MACE-MPA-0 (machine-learned potential) predicts that CoPdNi2 (R3m) has a compression modulus of 199 GPa.
LAK predicts that GaSb-I has a compression modulus of 41 GPa. When GaSb (F-43m) is measured, the bulk modulus is 56.2 GPa (300 K, from elastic constants).
SevenNet-0 (machine-learned potential) gives SrCa6Pb (P4/mmm, tetragonal) a compression modulus of 18 GPa.
MACE-MPA-0 (machine-learned potential) gives InGaPBi (Pmm2, orthorhombic) (remark: doubtful: it relaxed to a cell whose proportions differ from the given one's by over 8%) a compression modulus of 47 GPa.
DFT-PBE gives FeIr2Ni4Ge (P4/mmm, tetragonal) a compression modulus of 217 GPa.
MACE-MPA-0 (machine-learned potential) gives ordered Ba0.5Sr0.5PbO3 (Fm-3m, cubic) a compression modulus of 104 GPa.
EAM (force field) gives PtCuAl2 (P2/m, monoclinic) (remark: doubtful: it relaxed to a cell whose proportions differ from the given one's by over 8%) a compression modulus of 144 GPa.
PBE+D3(BJ) predicts that MoSeTe (P-6m2) has a compression modulus of 53 GPa.
PET-OMAD-S (machine-learned potential) gives hawleyite (CdS) a compression modulus of 60 GPa. In the lab, CdS (wurtzite, P63mc) shows a bulk modulus of 62.7 GPa.
SevenNet-l3i5 (machine-learned potential) gives ScGaO3 (C2/m, monoclinic) a compression modulus of 144 GPa.
DFT-PBEsol gives ordered Ga0.5Al0.5N (P3m1, trigonal) a compression modulus of 197 GPa.
PET-MAD-S 1.6 (machine-learned potential) gives ScAlGaN3 (C2/c, monoclinic) a compression modulus of 229 GPa.
DFT-PBEsol gives hexagonal close-packed Ti a compression modulus of 120 GPa. As measured, Ti (P63/mmc) has a bulk modulus of 107.7 GPa (293 K).
DFT-PBEsol predicts that Ni (Fm-3m, cubic) has a compression modulus of 228 GPa. Experiment gives Ni (Fm-3m) a bulk modulus of 177 GPa (polycrystal, 293 K, soft).
DFT-PBE gives wurtzite ZnO (P63mc) a compression modulus of 129 GPa. Experimentally, ZnO (P63mc) has a bulk modulus of 139.4 GPa (adiabatic).
EAM (force field) predicts that PtNiCu6 (P4/mmm, tetragonal) has a compression modulus of 147 GPa.
PET-MAD-S 1.6 (machine-learned potential) gives HfMo5N6 (P-6m2, hexagonal) a compression modulus of 280 GPa.
PET-MAD-S 1.6+D3(BJ) (machine-learned potential) predicts that ordered AlSe0.5S0.5 (P-6m2, hexagonal) has a compression modulus of 25 GPa.
DFT-r2SCAN gives ZrTaC2 (P4/mmm, tetragonal) a compression modulus of 282 GPa.
MACE-MPA-0 (machine-learned potential) gives NbCo2Al (P4/mmm) a compression modulus of 202 GPa.
SevenNet-0 (machine-learned potential) gives ordered Ca0.5Sr0.5TiO3 (Fm-3m, cubic) a compression modulus of 172 GPa.
DFT (LDA) gives Li3Mg (Fm-3m, cubic) a compression modulus of 21 GPa.
DFT-r2SCAN predicts that ScAl3O6 (R3) has a compression modulus of 228 GPa.
PBEsol+D3 predicts that cubic RbCdCl3 (Pm-3m) (on the lattice of CsCdCl3) has a compression modulus of 37 GPa.